cubic KBaAs (space group F-43m); r2SCAN+rVV10; formation energy from the elements: -0.97 eV/atom
monoclinic BaAg9 (space group C2/m), (100) surface; GGA-PBEsol; surface energy per unit area: 0.71 J m⁻²
InTe (space group P63/mmc); r2SCAN+rVV10; V/N: 30.0 Å³ per atom [observed: InTe (Fm-3m): volume = 29.22 Å³/atom (diffraction)]
tetragonal InSn2Cl5 (space group I4/mcm), (001) surface; r2SCAN+rVV10; VBM depth below vacuum: 6.27 eV
O3-NaVO2; r²SCAN; formation energy from the elements: -2.40 eV/atom
orthorhombic LiY2Mg2AlB12 (space group Pmc21); r²SCAN; calculated E_gap: 0.00 eV
orthorhombic ordered Cd0.5Zn0.5Te0.5S0.5 (space group Pmm2); HSE; formation energy from the elements: -0.67 eV/atom
tetragonal Be18Si5C14 (space group P-4m2); time-dependent r2SCAN; main EELS peak energy (TDDFT): 22.6 eV
monoclinic Cs4FeIrO6 (space group C2); r2SCAN+U; density: 5.92 g cm⁻³; energy relative to competing phases: 103 meV atom⁻¹
triclinic Cu2Te2Se (space group P-1); r²SCAN; calculated E_gap: 0.00 eV
tetragonal ordered Hg0.5Cd0.5Sb0.5P1.5 (space group P41), (111) surface; r²SCAN (remark: may be polar); surface energy per unit area: 0.44 J m⁻²
orthorhombic Li3Ba2NbN4 (space group Pnnm); HSE; calculated E_gap: 2.27 eV